Computed values

CaCs2O8S2 (R-3m, no. 166) | PBEsol (remark: without LO-TO splitting) | maximum zone-center phonon frequency (no LO-TO splitting) 1176 1/cm
Cd2HgSe4Zn (R3m, no. 160) | PBEsol (remark: without LO-TO splitting) | maximum zone-center phonon frequency (no LO-TO splitting) 218 1/cm
h-boron nitride (P6_3/mmc, no. 194), +3% shear strain between [1-100] and [0001] | rVV10 (remark: doubtful: the differences between the cells may be largely numerical noise or rounding; without LO-TO splitting) | maximum zone-center phonon frequency (no LO-TO splitting) 1325 1/cm [measured: unstrained BN (hexagonal, P63/mmc): highest zone-centre phonon 1370 cm⁻¹ (Lorentz oscillator parameters from literature infrared data)]
Ni5SiAs (P4/mmm), +1% uniaxial strain along [001] | PET-OMat-S (machine-learned potential) (remark: without LO-TO splitting) | maximum zone-center phonon frequency (no LO-TO splitting) 315 1/cm
CaPb2SnTe4 (P2/m, no. 10), +2.4% uniaxial strain along [001], other dimensions held | PBEsol (remark: without LO-TO splitting) | maximum zone-center phonon frequency (no LO-TO splitting) 167 1/cm
CdHgMgSe3 (Imm2, no. 44) | PET-MAD-S 1.6 (machine-learned potential) (remark: without LO-TO splitting) | maximum zone-center phonon frequency (no LO-TO splitting) 288 1/cm
CLa2P3 (Imm2, no. 44) | r2SCAN (remark: without LO-TO splitting) | maximum zone-center phonon frequency (no LO-TO splitting) 720 1/cm
C2H2O4 (anhydrous oxalic acid) (P2_1/c, no. 14), at 4 GPa | PBEsol+D3 (remark: without LO-TO splitting) | maximum zone-center phonon frequency (no LO-TO splitting) 1958 1/cm